Computed values

Q: What does DFT-PBEsol give for PbAg₂SrS₄ (I4̄2m) ([100] axis strained uniaxially by +0.75%)?
A: The lowest optical phonon at the zone centre (negative if imaginary) is 53.67 cm⁻¹.

Q: What does hybrid DFT (HSE06) give for ordered Sc₀.₂₅Al₀.₇₅N (R3m) (under biaxial strain of +1.5% in the (0001) plane, other dimensions fixed)?
A: The calculated band gap is 4.17 eV.

Q: What does DFT (r2SCAN) give for BiIn₂RbI₆ (R3)?
A: The energy of formation is -0.88 eV/atom.

Q: What does hybrid DFT (HSE06) give for GaHf₂C (P6₃/mmc)?
A: The calculated band gap is 0.00 eV.

Q: What does DFT (r2SCAN) give for SnMg₂GeP₄ (I4̄)?
A: The hole mass (harmonic mean over directions) is 0.336 m_e.

Q: What does DFT-PBEsol give for Au₂ScHgSi₂ (P6̄m2) (remark: without LO-TO splitting)?
A: The top optical phonon is 336 cm-1.

Task: estimate the DFT (r2SCAN) result for InCuSSe (Cc) (remark: doubtful: the gap is so narrow that the bands may be inverted).
Answer: hole mass (harmonic mean over directions) 0.180 m_e

Q: What does WC give for CuO (P42/mmc) (-0.8% uniaxial strain along [100])?
A: The lowest optical phonon at the zone centre (negative if imaginary) is 165.9 cm⁻¹.

Task: estimate the M06-SX result for ZnRbSb (P6₃/mmc) (keeping the KZnSb lattice).
Answer: calculated smallest direct gap 1.357 eV

Q: What does GFN1-xTB (tight binding) give for fluorite-type CoSi2 (Fm-3m) (+3% biaxial strain in the (110) plane)?
A: The volume is 14.0 Å³/atom.
As measured, unstrained CoSi2 (Fm-3m) has a volume of 12.87 Å³/atom (diffraction).

Task: estimate the DFT-PBEsol result for TaZr₃C₂N₂ (R3̄m) (remark: without LO-TO splitting).
Answer: top optical phonon 658 cm-1

Q: What does DFT (r2SCAN) give for Zn2Pb3S3Se2 (R-3m)?
A: The calculated smallest direct gap is 0.867 eV.

Q: What does hybrid DFT (HSE06) give for Fe₂MnGe (Fm3̄m) (remark: doubtful; without LO-TO splitting)?
A: The top optical phonon is 450 cm-1.

Q: What does DFT (r2SCAN) give for LaScPt2 (Amm2) (remark: without LO-TO splitting)?
A: The top optical phonon is 177 cm-1.

Q: What does HISS+SOC give for VZrSi (P4/nmm) (remark: without LO-TO splitting)?
A: The top optical phonon is 396 cm-1.

Q: What does PET-OMAD-S (machine-learned potential) give for ordered CdS₀.₅Te₀.₅ (R3m)?
A: The volume is 29.2 Å³/atom.

Task: estimate the r²SCAN-L result for Cs3RbAu4 (Pm-3m).
Answer: volume 47.5 Å³/atom

Q: What does evGW@r²SCAN give for Zn₂MgS₃ (P31m)?
A: The calculated smallest direct gap is 4.529 eV.

Q: What does PET-OMat-S (machine-learned potential) give for Pb5SSe2Te2 (R-3m) (remark: without LO-TO splitting)?
A: The top optical phonon is 186 cm-1.

Q: What does DFT-PBEsol give for CuV (Pm3̄m) (keeping the VRu lattice) (remark: without LO-TO splitting)?
A: The top optical phonon is 170 cm-1.

Task: estimate the PET-OMAD-S (machine-learned potential) result for Hf2TiN2 (R-3m) (+3.38% shear strain between [0001] and [1-100]).
Answer: energy relative to the unstrained cell 5.458 meV/atom and shear stress 3.530 GPa

Q: What does DFT-PBEsol give for Zn₂LiCsP₂ (P3̄m1) (remark: doubtful)?
A: The mean electronic relative permittivity is 9.753 and the long-wavelength refractive index (mean over directions) is 3.123.

Task: estimate the DFT (r2SCAN) result for AlN (Fm-3m) (-3% biaxial strain in the (110) plane).
Answer: density 4.369 g/cm³, mean distance to the nearest neighbour 1.956 Å, shortest distance from Al to its first shell of neighbours 1.956 Å, longest distance from Al to its first shell of neighbours 1.996 Å and strain normal to the (110) plane 0.888 %
When unstrained AlN (phase not stated) is measured, the density is 3.26 g/cm³ (298 K, hexagonal).

Task: estimate the rev-vdW-DF2 result for NiIrV₆ (Pm3̄).
Answer: energy of formation -0.32 eV/atom

Q: What does hybrid DFT (HSE06) give for ordered GaP₀.₂As₀.₈ (I4̄m2) (under biaxial strain of +1.6% in the (001) plane, other dimensions fixed)?
A: The mean distance to the nearest neighbour is 2.462 Å, the shortest distance from Ga to its first shell of neighbours is 2.424 Å and the longest distance from Ga to its first shell of neighbours is 2.479 Å.

Task: estimate the DFT (r2SCAN) result for HfSi2C3 (Pmm2).
Answer: hole mass (harmonic mean over directions) 1.137 m_e

Task: estimate the DFT (r2SCAN) result for Hf5Ni3 (P4/mmm).
Answer: lowest optical phonon at the zone centre (negative if imaginary) 36.85 cm⁻¹

Task: estimate the DFT (r2SCAN) result for SnTlAlHgBr₄ (Cm).
Answer: volume 32.4 Å³/atom

Q: What does optPBE-vdW give for wadsleyite (Mg2SiO4) (Imma) (remark: doubtful: it includes the strain energy of another functional's geometry)?
A: The energy of formation is -3.02 eV/atom.
In experiments on Mg2SiO4 (Imma), the formation enthalpy is -2142 kJ/mol (β, 298 K).

Task: estimate the DFT-PBEsol result for tantalum pentoxide (Cmmm) (biaxial ε_∥ = +3.6%, (100) plane).
Answer: energy relative to the unstrained cell 50.79 meV/atom and mean in-plane stress, positive in tension 15.40 GPa

Q: What does hybrid DFT (HSE06) give for La4AlPt3Ge4 (C2)?
A: The energy of formation is -1.13 eV/atom.

Q: What does MACE-MPA-0 (machine-learned potential) give for FeCr₂ (Cmcm)?
A: The volume is 11.6 Å³/atom.